Zn2SSe (space group P3m1) | PET-OMAD-S (machine-learned potential) | volume: 20.8 Å³ per atom
MgZnO2 (space group R-3m), under biaxial strain of -1.5% in the (0001) plane | PBE | computed smallest direct gap: 3.342 eV [lab value: MgZnO2 (alloy, P63mc): band gap 4.5 eV (film)]
MgS (space group P6_3mc), under biaxial strain of -1.5% in the (0001) plane | PBEsol | strain normal to the (0001) plane: 1.307 %
O3-NaCoO2 (space group R-3m), +2% uniaxial strain along [1-100] | TASK (remark: doubtful: the result may have an error that comes from the set-up or the analysis) | hole mass (harmonic mean over directions): 4.624 m_e
CuSn2ZnO4 (space group P4/nmm) | optB86b-vdW | density of states within about 0.4 eV of the Fermi level: 0.199 states/eV per atom | spin polarisation near the Fermi level: -8.20 %
YScTi2O6 (space group P-3m1) | PBEsol | density of states within about 0.2 eV of the Fermi level: 0.466 states/eV per atom | spin polarisation near the Fermi level: 55.13 % | largest spin moment on one atom: 0.458 μB
CdMnSeTe (space group Cm), under biaxial strain of -1% in the (001) plane | PBEsol | longest distance from Te to its first shell of neighbours: 2.785 Å | strain normal to the (001) plane: 1.062 %
Pb4Cd4S7Se (space group Cm) | HSE06@PBE | computed band gap: 1.90 eV
Ge3SiO8 (space group R-3), under biaxial strain of +2.4% in the (0001) plane | GW (G0W0 from PBEsol) | computed band gap: 2.63 eV
NiCrO4 (space group Cmcm), +1% strain along the [100] axis, no transverse cell relaxation | PBE | net magnetic moment: 0.33 μB per atom
TiSi2O6 (space group C2), under biaxial strain of +0.75% in the (001) plane | rigid-ion Morse (force field) | energy relative to the unstrained cell: 0.340 meV/atom | mean in-plane stress, positive in tension: 0.535 GPa
PbSnSSe (space group Amm2) | r²SCAN+rVV10 | longest distance from Se to its first shell of neighbours: 3.001 Å
Sn6GeSi9 (space group R3m), [11-20] axis strained uniaxially by -1% | PBE | energy relative to the unstrained cell: 0.844 meV/atom | uniaxial stress, positive in tension: -0.938 GPa
Bi2Te2ClI (space group P3m1) | PBE+D3(BJ) | elastic constant C33: 26.44 GPa | elastic constant C44: 11.46 GPa | Poisson's ratio (Hill average): 0.268
Sc4GaN5 (space group R-3m) | PBE | mean electron effective mass: 0.32 electron masses
ScGa2AlO6 (space group R3), under biaxial strain of +3% in the (0001) plane | HSEsol | computed band gap: 4.67 eV
TaNbV2N4 (space group Pmm2), (001) biaxial strain, ε_∥ = +3%, ε_⊥ = 0 | PBEsol (remark: doubtful) | density of states within about 0.2 eV of the Fermi level: 0.107 states/eV per atom
In7P3Sb4 (space group Imm2) | PBE | volume: 31.9 Å³ per atom
HgZnTe2 (space group Pm) | PBEsol | formation energy: -0.08 eV per atom
PbSnSeTe (space group R3m) | vdW-DF | volume: 35.3 Å³ per atom
KNaMn4O9 (space group C2/m) | PBE+U | lattice constant a: 17.79 Å | lattice constant b: 3.835 Å | lattice constant c: 11.64 Å | β of the conventional cell: 109.1 °
cubic BaTiO3 (space group Pm-3m), +1.5% uniaxial strain along [110] | PBEsol | volume: 12.7 Å³ per atom [lab value: unstrained BaTiO3 (Pm-3m): volume 12.89 Å³/atom (diffraction)]
GdGa3O6 (space group R3) | SevenNet-l3i5 (machine-learned potential) | elastic constant C44: 53.48 GPa | Poisson's ratio (Hill average): 0.330 | longitudinal speed of sound in a polycrystal: 5.808 km/s | transverse speed of sound in a polycrystal: 2.924 km/s | elastic Debye temperature: 436.2 K
CeAl4 (space group I4/mmm) | PBEsol | density of states within about 0.2 eV of the Fermi level: 1.482 states/eV per atom | spin polarisation near the Fermi level: 48.54 % | largest spin moment on one atom: 0.553 μB